DFT results

With SOGGA, we obtain for Al11Cr4 (P-1) (at 8 GPa) (remark: doubtful: the cells may differ in a second way, such as a distortion that only some of them made, so their differences needn't come from the stated change) a DOS near EF (about ±0.4 eV) of 0.518 states/eV per atom and a largest local magnetic moment (spin contribution) of 0.000 μB.

Calculations on W5Nb4 (I4/mmm) (+1.2% [110] uniaxial strain) with vdW-DF-C09 yield a calculated band-gap energy of 0.00 eV.

With optB88-vdW, we obtain for Sn2Pb4Se5Te (P3m1) a mean atomic volume of 30.9 Å³ per atom.

With rev-vdW-DF2, we obtain for Re4TaTi (F-43m) (with the lattice vectors of TiTaCr4) a DOS near EF (about ±0.2 eV) of 0.892 states/eV per atom.

Calculations on In2ScKBr6 (R3) (at 1.5 GPa) with AM05 yield a calculated Eg (direct) of 2.469 eV.

With PET-OMat-S+D3(BJ) (machine-learned potential), we obtain for Al3Ga5TeSe7 (P3m1) (-1.5% (0001) biaxial strain) a mean atomic volume of 24.6 Å³ per atom.

With vdW-DF2, we obtain for V2SnS5Te (P3m1) (under biaxial strain of +1.5% in the (0001) plane, other dimensions fixed) a calculated band-gap energy of 0.00 eV.

Calculations on La2Sn2O7 (Fd-3m) (-2% uniaxial strain along [001]) with PET-OMAD-S (machine-learned potential) yield a mean atomic volume of 14.0 Å³ per atom.

Calculations on LiH4PCO3 (P21/c) (+2.4% [010] uniaxial strain) with r2SCAN+D3(BJ) yield an a-axis length of 9.120 angstrom, a cell parameter along the b axis of 4.671 angstrom, a lattice constant c of 9.158 angstrom, a density of 1.748 g/cm³, a nearest-neighbor distance averaged over all atoms of 1.278 angstrom and a minimum distance from H to its nearest neighbors of 0.993 angstrom. When LiH4PCO3 (P21/c) is measured, a = 9.267, b = 4.604, c = 9.384 Å (single crystal, 85 K, single-crystal X-ray diffraction, on the paper's own axes).

Calculations on In2CaGeO6 (R-3) with HSE06 hybrid DFT yield a calculated band-gap energy of 4.01 eV.

With PBEsol0, we obtain for eriochalcite (H4CuO2Cl2) (at 5 GPa) a magnetic moment of 0.11 μ_B/atom.

With HSE06 hybrid DFT, we obtain for ordered Cd0.5Hg0.5Se (I-42d) an E_f of -0.53 eV/atom.

With HSEsol, we obtain for carbon ditelluride (Pbcn) (-0.8% (001) biaxial strain) a calculated Eg (direct) of 1.489 eV and a hole eff. mass (directional harmonic avg.) of 0.449 m_e.

Calculations on BiAs7S12 (Pm) (+1.6% biaxial strain in the (010) plane, other dimensions held) with r2SCAN+D3(BJ) yield a nearest-neighbor distance averaged over all atoms of 2.313 angstrom, a minimum distance from As to its nearest neighbors of 2.248 angstrom and a distance from As to its farthest first-shell neighbor of 2.669 angstrom.

Calculations on ZrHf2GeS8 (Cmmm) with SevenNet-l3i5 (machine-learned potential) yield a wavenumber of the lowest-lying optical phonon at the Brillouin zone centre (negative if imaginary) of 21.22 cm-1.

Calculations on InAsS (C2/m) with LDA+SOC yield a calculated band-gap energy of 0.82 eV.

With optB88-vdW, we obtain for Ga2PAs (R-3m) a mean atomic volume of 23.0 Å³ per atom.

With r2SCAN meta-GGA, we obtain for AgCaAs (I41md) an isotropic aggregate VS of 1.665 km s⁻¹ and a Debye temperature derived from elastic moduli of 195.8 K. Experimentally, AgCaAs (P-62m) has a Debye temperature of 278 K (single crystal, calorimetric, low-temperature Cp/T fit with T^3 and T^5 terms).

Calculations on Mn5Ru (P-62m) with PET-OMat-S (machine-learned potential) (remark: without LO-TO splitting) yield an ω_max(Γ) of 272 cm-1.

Calculations on TiSeS4 (P2/m) (-1.2% (100) biaxial strain) with rev-vdW-DF2 yield a median energy of optical transitions of 2.011 eV, a strain-induced change in total energy of 3.128 meV/atom and a mean biaxial stress (tension positive) of -1.966 GPa.

Calculations on MgSrGe4 (P6/mmm) with rSCAN (remark: doubtful) yield a DOS near EF (about ±0.2 eV) of 0.347 states/eV per atom.

Calculations on Au3Ta (Pmmn) with DFT-LDA (remark: doubtful: it includes the strain energy of another functional's geometry) yield an E_f of -0.08 eV/atom.

With PET-OMat-S (machine-learned potential), we obtain for Ga2BPAs2 (Imm2) (+3% (001) biaxial strain) a strain-induced change in total energy of 15.00 meV/atom and a mean biaxial stress (tension positive) of 3.997 GPa.

With r2SCAN meta-GGA, we obtain for InGa5B2P8 (R3m) (remark: doubtful: the gap is so narrow that the bands may be inverted) a hole eff. mass (directional harmonic avg.) of 0.357 m_e.

Calculations on ZnGa2SnO6 (R3) (+3% uniaxial strain along [11-20]) with SCAN yield a calculated band-gap energy of 2.31 eV.

With r2SCAN meta-GGA, we obtain for Al3Pd7 (C2/m) (-2.4% (010) biaxial strain) an a-axis length of 13.27 angstrom, a cell parameter along the b axis of 4.167 angstrom, a lattice constant c of 5.285 angstrom, a density of 9.710 g/cm³, a nearest-neighbor distance averaged over all atoms of 2.515 angstrom and a minimum distance from Al to its nearest neighbors of 2.490 angstrom.

Calculations on ZnAl2Se4 (R-3m) (+1% biaxial strain in the (0001) plane) with r2SCAN+D3(BJ) (remark: doubtful) yield an electron effective mass of 0.38 m_e.

Calculations on Co2Ru2GeSi (P4mm) with SevenNet-l3i5 (machine-learned potential) yield a wavenumber of the lowest-lying optical phonon at the Brillouin zone centre (negative if imaginary) of 95.08 cm-1.

With DFT (PBEsol), we obtain for Ga4Zr3 (Immm) a mean atomic volume of 18.3 Å³ per atom.

With DFT (PBEsol), we obtain for AlAu3Pd3Ni (C2/c) a mean atomic volume of 14.8 Å³ per atom.

Calculations on AlInNSb (P3m1) with HSE06 hybrid DFT yield a DOS near EF (about ±0.2 eV) of 0.218 states/eV per atom.

With DFT (PBEsol), we obtain for AlIn2N3 (P-3m1) a density of 7.420 g/cm³, a nearest-neighbor distance averaged over all atoms of 2.200 angstrom, an a-axis length of 3.147 angstrom, a lattice constant c of 7.793 angstrom and a mean N-site bond distance (CN = 8) of 2.414 angstrom.